Computed values

Task: estimate the GGA-PBEsol result for RuNi (space group P3m1).
Answer: calculated energy band gap 0.00 eV

Task: estimate the HSE result for MoZr2TiN4 (space group Cmmm).
Answer: calculated energy band gap 0.00 eV

Q: What does r²SCAN give for Ti2NbBi (space group P4/mmm)?
A: The calculated energy band gap is 0.00 eV.

Q: What does HSE give for KAg2SbSe4 (space group I-42m) (remark: doubtful)?
A: The calculated energy band gap is 1.08 eV.

Q: What does HSEsol give for CaLaAgCu (space group F-43m)?
A: The calculated energy band gap is 0.00 eV.

Task: estimate the HSE result for YNi2Si2 (space group I4/mmm) (biaxially strained by -1% in the (110) plane).
Answer: calculated energy band gap 0.00 eV

Task: estimate the LDA result for Ga4Te3Se3 (space group P1) (external pressure of 2 GPa).
Answer: calculated energy band gap 1.02 eV

Q: What does revTPSS give for K2N3Br (space group P4/mbm)?
A: The calculated energy band gap is 4.02 eV.

Q: What does HSE give for ZrSnO4 (space group C2/m)?
A: The calculated energy band gap is 5.16 eV.

Task: estimate the HSE result for Nb3Ta2Mo (space group Amm2).
Answer: calculated energy band gap 0.00 eV

Q: What does LDA (VWN) give for CrCo4 (space group I4/m) (remark: doubtful)?
A: The calculated energy band gap is 0.00 eV.

Q: What does HSE give for Ti5Si (space group R32)?
A: The calculated energy band gap is 0.00 eV.

Q: What does WC give for Rb2PdF3Cl (space group Amm2)?
A: The calculated energy band gap is 1.57 eV.

Task: estimate the GGA-PBEsol result for Be2Cd2Se3S (space group Cm) (in the Be2Zn2Se3S lattice).
Answer: calculated energy band gap 1.91 eV

Measurements on NaSbSe2 (Fm-3m) find a band gap of 1.3 eV (298 K, approximate).
Q: What does HSE give for NaSbSe2 (space group R-3m)?
A: The calculated energy band gap is 1.14 eV.

Task: estimate the r²SCAN+SOC result for SnPb5SiC (space group I-4).
Answer: calculated energy band gap 0.00 eV

When unstrained ZnGeP2 (chalcopyrite, I-42d) is measured, the band gap is 2.2 eV (0 K, direct).
Q: What does HSE give for chalcopyrite ZnGeP2 (biaxially strained by +1% in the (110) plane)?
A: The calculated energy band gap is 1.96 eV.

Q: What does r²SCAN+rVV10 give for HfTiRuPtSb2 (space group Cc) (+2.4% uniaxial strain along [010], other dimensions held)?
A: The calculated energy band gap is 1.08 eV.

Q: What does HSE give for MgHgS2 (space group R-3m) (biaxially strained by +1% in the (0001) plane)?
A: The calculated energy band gap is 2.64 eV.

Task: estimate the r²SCAN result for AlIn2Se2S2 (space group C2/m).
Answer: calculated energy band gap 0.00 eV

Q: What does HSE give for MnPdCuGe2 (space group I-4m2)?
A: The calculated energy band gap is 0.00 eV.

Q: What does DD-r²SCANH give for K2SCl6 (space group Fm-3m)?
A: The calculated energy band gap is 3.53 eV.

Q: What does LDA give for NbW4 (space group I4/mmm)?
A: The calculated energy band gap is 0.00 eV.

Task: estimate the HSE result for KAgF2 (space group R-3m).
Answer: calculated energy band gap 4.09 eV

Q: What does HSE give for FePt2Hg (space group P4/mmm) (in the FePt2Zn lattice)?
A: The calculated energy band gap is 0.00 eV.

Task: estimate the optB88-vdW result for CsCdBi (space group P4/nmm) (shear strain of +5.4% between the [100] and [001] directions).
Answer: calculated energy band gap 0.00 eV

Measurements on Cu2ZnGeSe2S2 (alloy, I-4) find a band gap of 1.69 eV (film, external quantum efficiency edge).
Task: estimate the HSE result for Cu2ZnGeSe2S2 (space group C2).
Answer: calculated energy band gap 1.29 eV

Q: What does HSE give for Ba2PdO4 (space group Cmmm)?
A: The calculated energy band gap is 1.68 eV.

Task: estimate the HSE result for In2Ga2P2SbAs (space group P2).
Answer: calculated energy band gap 0.60 eV

Task: estimate the r²SCAN0 result for Cs2RbTlCl4 (space group I4/mmm) (ε_[001] = +1%, uniaxial).
Answer: calculated energy band gap 5.96 eV

Task: estimate the GGA-PBEsol result for Hf4CN3 (space group P4/mmm).
Answer: calculated energy band gap 0.00 eV

Q: What does LDA give for TaNb2AsSb2 (space group Imm2)?
A: The calculated energy band gap is 0.00 eV.